DFT results

* Rb$_{2}$Ti$_{2}$O$_{5}$ in C2/m: HSE06 E$_{form}$ -2.77 eV per atom
* VCo in Pm$\bar{3}$m: r2SCAN+DMFT at 600 K with a fixed double counting (remark: with mostly assumed scattering) electronic thermal conductivity κ$_{e}$ in the paramagnetic state at 600 K from DMFT 36.7 W m-1 K-1
* orthorhombic SrSnO$_{3}$ in Pnma: Boltzmann equation in r2SCAN off-diagonal share of the lattice thermal conductivity at room temperature from r2SCAN Boltzmann transport 9.40 %, κ$_{L}$ anisotropy (max/min) at room temperature from the r²SCAN phonon BTE 1.04, κ$_{lat}$ along the lowest-conductivity axis (T = 300 K, BTE, r²SCAN) 4.81 W m-1 K-1, ⟨Γ/ω⟩ (phonon BTE, r2SCAN, 300 K) 2.64 %, average κ$_{L}$ (r2SCAN, 300 K) 4.93 W m-1 K-1 [experiment: thermal conductivity 4.5 W/(m K) (polycrystal, 295 K)]
* Mn5O8 in C2/m: PBEsol, at 300 K with vibrations finite-temperature volume V at room temperature (DFT-PBEsol, vibrations included) 10.04 Å³/atom [experiment: volume 10.42 Å³/atom (diffraction)]